Simulation summary

## In₂Ga₂Al₃As₇ (#160)
PET-OMat-S (machine-learned potential) results
polycrystalline shear modulus in the Voigt-Reuss-Hill approximation: 33.14 GPa
isotropic Young's modulus in the Voigt–Reuss–Hill (VRH) scheme: 83.62 GPa
elastic stiffness coefficient c11: 107.8 GPa
elastic stiffness coefficient c12: 36.85 GPa
elastic stiffness coefficient c13: 29.31 GPa
elastic stiffness coefficient c33: 120.0 GPa

## zinc-blende GaN (F-43m), +3% shear strain between [110] and [001]
r2SCAN meta-GGA results
elastic strain energy: 5.156 meV/atom
τ_shear: 4.843 GPa

## CaZn₂P (#8)
DFT-LDA results
average volume per atom: 19.0 Å³ per atom

## SbSeBr (#186)
rev-vdW-DF2 results
remark: without LO-TO splitting
highest Γ-point phonon frequency: 213 cm-1

## C₃H₁₂GaN (#160)
rVV10 results
average volume per atom: 9.2 Å³ per atom
experimental value: volume = 9.78 Å³/atom (150 K, diffraction)

## TiV₃C₄ (#221)
RPA@r2SCAN results
formation energy from the elements: -0.58 eV atom⁻¹

## SnTe₃ (#123)
HSE06 hybrid DFT results
average volume per atom: 31.8 Å³ per atom

## PbLaAuSeTe₂ (#63), at the lattice parameters of PbLaAgSeTe₂
HSE06 hybrid DFT results
average nearest-neighbor distance: 2.878 Å
⟨d⟩ from the Au site to its 4 NNs: 2.748 Å

## MgZr2O5 (Cmcm)
DFT (PBEsol) results
remark: doubtful
orientationally averaged effective hole mass (harmonic average): 1.150 m_e

## AcBr2I (Cmcm)
r2SCAN meta-GGA results
minimum optical phonon frequency ω_min at the Γ point (imaginary modes negative): 40.18 cm-1
direction-averaged optical dielectric constant: 4.274
mean long-wavelength refractive index: 2.067

## cubic ZrC, uniaxial strain ∥ [111]: +2%
SG4 results
minimum optical phonon frequency ω_min at the Γ point (imaginary modes negative): 430.9 cm-1

## TiRu₄Zn₂Ge (#123)
r2SCAN meta-GGA results
density of states N(E) averaged over approximately E_F ± 0.2 eV: 0.874 states/eV per atom

## C15 TiCr₂, +3.38% [001]/[110] shear strain
HSE12 results
theoretical VBM–CBM gap: 0.00 eV

## In₂AlBAs₄ (#38)
vdW-DF3-opt1 results
remark: without LO-TO splitting
highest Γ-point phonon frequency: 522 cm-1

## Rb2LaYO4 (P2/m)
DFT (PBEsol) results
formation energy from the elements: -2.74 eV atom⁻¹

## RbHS (#87), at the lattice parameters of CsHS
SCAN0 results
theoretical VBM–CBM gap: 5.06 eV

## Na₃Li₃TePo₂ (#44)
HSE06 hybrid DFT results
theoretical E_g (direct): 2.518 eV

## RbNiH (#63)
PBEsol+DMFT results
theoretical VBM–CBM gap: 0.00 eV

## LiHSe (#9), uniaxial strain ∥ [001]: +0.8%
MN15 results
average volume per atom: 18.1 Å³ per atom

## InGa₃P₂Sb₂ (#115), (001) biaxial strain, ε = -1%
HSE06 hybrid DFT results
out-of-plane strain ε_⊥ for the (001) orientation: 0.901 %

## CsRbGe₂F₆ (#6), at the lattice parameters of CsKGe₂F₆
HSE06+BSE results
lowest direct exciton binding energy: 1.667 eV
energy of the lowest optically active exciton: 3.241 eV
n(589 nm) with excitonic effects: 1.774

## AuAsS₂ (#6)
rVV10 results
theoretical VBM–CBM gap: 0.00 eV

## Ca2TaNO3 (Cmcm), on the lattice of Sr2TaNO3
SevenNet-0 (machine-learned potential) results
minimum optical phonon frequency ω_min at the Γ point (imaginary modes negative): -146.1 cm-1

## AgLa2Y (I-4m2), on the lattice of MgLa2Y
DFT (PBEsol) results
remark: doubtful: the average over energy may be far from the value at the Fermi level itself, and can even change the other way
density of states N(E) averaged over approximately E_F ± 0.2 eV: 1.653 states/eV per atom